Computed values

Crystal, Symmetry, Case, experiment, Method, Result
rhombohedral ordered Cd0.8Zn0.2S0.8Se0.2, R3m, +3.6% (0001) biaxial strain, -, r2SCAN meta-GGA, cell length a 4.271 Å; lattice parameter c 49.14 Å; D_calc 4.634 g/cm^3; average nearest-neighbor distance ⟨d_NN⟩ 2.512 Å; shortest Zn–X distance (X in the first shell) 2.334 Å; distance from Zn to its farthest first-shell neighbor 2.560 Å
monoclinic copper zinc silicon sulfide (Cu2ZnSiS4), Pc, +1.5% (001) biaxial strain, "Cu2ZnSiS4 (Pc): a = 6.134 Å (synchrotron powder X-ray diffraction, on the paper's own axes); unstrained Cu2ZnSiS4 (orthorhombic, Pmn21): density 3.964 g/cm³ (calculated from X-ray cell)", r2SCAN meta-GGA, cell length a 6.204 Å; lattice parameter b 6.465 Å; lattice parameter c 9.566 Å; D_calc 3.966 g/cm^3; average nearest-neighbor distance ⟨d_NN⟩ 2.214 Å; shortest Si–X distance (X in the first shell) 2.153 Å
rhombohedral CdInPS, R3m, +1.2% [0001] uniaxial strain, -, r2SCAN meta-GGA, cell length a 4.151 Å; lattice parameter c 20.71 Å; D_calc 4.677 g/cm^3; average nearest-neighbor distance ⟨d_NN⟩ 2.542 Å; shortest P–X distance (X in the first shell) 2.533 Å; distance from P to its farthest first-shell neighbor 2.553 Å
rhombohedral ordered CdBeS1.5Se0.5, R3m, -, -, r2SCAN meta-GGA, cell length a 3.819 Å; lattice parameter c 38.70 Å; D_calc 4.260 g/cm^3; average nearest-neighbor distance ⟨d_NN⟩ 2.287 Å; shortest Se–X distance (X in the first shell) 2.210 Å; distance from Se to its farthest first-shell neighbor 2.319 Å
InGa5As6, P-4m2, -, -, r2SCAN meta-GGA, cell length a 4.054 Å; lattice parameter c 17.27 Å; D_calc 5.342 g/cm^3; average nearest-neighbor distance ⟨d_NN⟩ 2.474 Å
tetragonal SrSnP, P4/nmm, -, "a = 4.345, c = 8.942 Å (NbCrN type)", DFT (PBEsol), cell length a 4.320 Å; lattice parameter c 8.888 Å; D_calc 4.750 g/cm^3; average nearest-neighbor distance ⟨d_NN⟩ 2.644 Å
orthorhombic Zn3TeS2, I2_12_12_1, +1% (001) biaxial strain, -, r2SCAN meta-GGA, cell length a 4.040 Å; lattice parameter b 6.790 Å; lattice parameter c 17.93 Å; D_calc 5.236 g/cm^3; average nearest-neighbor distance ⟨d_NN⟩ 2.444 Å; shortest Zn–X distance (X in the first shell) 2.392 Å
tetragonal Li4OBr2, I4/mmm, +0.75% [110] uniaxial strain, -, HSE06 hybrid DFT, cell length a 3.914 Å; lattice parameter c 13.77 Å; D_calc 3.204 g/cm^3; average nearest-neighbor distance ⟨d_NN⟩ 2.152 Å; shortest Li–X distance (X in the first shell) 1.873 Å; distance from Li to its farthest first-shell neighbor 1.957 Å